Computed values

compound, space group, system, experiment, functional, remark, result
ordered GeS0.5Se0.5, Pmc2_1, "freestanding sheet, thickness of 2 layers", "GeS0.5Se0.5 (alloy, Pnma): ionisation energy = 5.6 eV (XPS)", rev-vdW-DF2, doubtful, ionization potential 4.8 eV
AlBP2, P-4m2, -, -, GGA-PBE, -, volume 16 Å³ per atom
antiperovskite ClNa3O, -, "neutral Na vacancy defect (Vac_Na), 35 atoms per supercell", -, DFT-LDA, -, mean outward shift of the defect site's first shell of neighbours 0.052 Å; largest shift of a host atom 0.440 Å
CaMg, -, "(11-20) slab, ≈7-Å-thick layer, film plane {110} in the underlying cubic frame", -, GGA-PBE, -, density of states within about 0.2 eV of the Fermi level 0.984 states/eV per atom
Pb6S5Se, P2/m, -, -, r2SCAN meta-GGA, -, lattice constant a 7.357 Å; lattice constant b 4.249 Å; lattice constant c 10.41 Å
TiWO5, Pmn21, "(100) surface, 9.5 Å film", -, GGA-PBE, -, surface energy 0.7 J/m²
AsGaIn2P2, Cc, -, -, HSEsol, -, calculated smallest direct gap 1.230 eV
Cu8O2SSe, F-43m, -, -, GGA-PBE, -, mean electron effective mass 0.53 electron masses
cubic Laves phase Au2Na, -, "neutral Au vacancy defect (Vac_Au), supercell of 24 atoms, under sodium-rich conditions", -, r2SCAN meta-GGA, -, formation energy 0.4 eV
C5Si3, -, freestanding sheet, -, CHGNet 0.3.0 (machine-learned potential), -, mean in-plane Young's modulus of the sheet 94.02 N/m
MoNbS4, C2/m, "freestanding sheet, 1 ML", -, PBE+D3(BJ), -, work function 6.0 eV
CdMgO6Zn4, Pmm2, "neutral O vacancy defect (Vac_O) (next to 1 Mg and 3 Zn), pure-element reservoirs, 24-atom supercell", -, MACE-MPA-0 (machine-learned potential), -, formation energy 4.8 eV
CsCl-type HfRu, -, "(110) surface, film 13.6 angstroms in thickness", -, DFT-LDA, doubtful: it includes the strain energy of another functional's geometry, surface energy 2.6 J/m²
α-As, -, "freestanding sheet, thickness of 2 layers", -, PET-OMat-S+D3(BJ) (machine-learned potential), -, cleavage energy 0.8 J/m²
C15 Ir2Y, -, -, -, WC, "doubtful: the average over energy may be far from the value at the Fermi level itself, and can even change the other way", density of states within about 0.4 eV of the Fermi level 0.755 states/eV per atom
vacancy-ordered double perovskite Cs2SnCl6, Fm-3m, "(111) surface, 12.4 Å film", "bulk Cs2SnCl6 (Fm-3m): optical gap = 4.53 eV (powder, diffuse reflectance)", HSE06@PBE, -, calculated band gap 4.1 eV
NbSe4Te4W3, Pm, -, -, r2SCAN+rVV10, -, calculated band gap 0.0 eV
LaO4Sb, Pbcn, "(010) surface, film 12.9 angstroms in thickness", -, GGA-PBE, -, ionization potential 5.1 eV
In2Te5, I4/m, "(100) surface, film 8.0 angstroms in thickness", -, PBE+D3(BJ), -, electron affinity 3.9 eV
BaMgC2O6, R-3m, "(11-20) surface, 7.5 Å film", -, r2SCAN meta-GGA, -, calculated band gap 4.4 eV
BrFeI, -, freestanding sheet, -, GGA-PBEsol, -, density of states within about 0.4 eV of the Fermi level 0.943 states/eV per atom; spin polarisation near the Fermi level -90.38 %; largest spin moment on one atom 3.317 μB
ordered HgS0.5Se0.5, P3m1, "(11-20) surface, film 4.3 angstroms in thickness", -, GGA-PBE, doubtful: it includes the strain energy of another functional's geometry, surface energy 0.1 J/m²
GeSiTaTi, Pmm2, "neutral Ti on the Ta site (Ti_Ta), pure-element reservoirs, 32-atom supercell", -, GGA-PBE, doubtful: it includes the strain energy of another functional's geometry, formation energy -0.7 eV
monoclinic O3RbTa, -, -, volume = 16.53 Å³/atom (diffraction), GGA-PBEsol, -, volume 17 Å³ per atom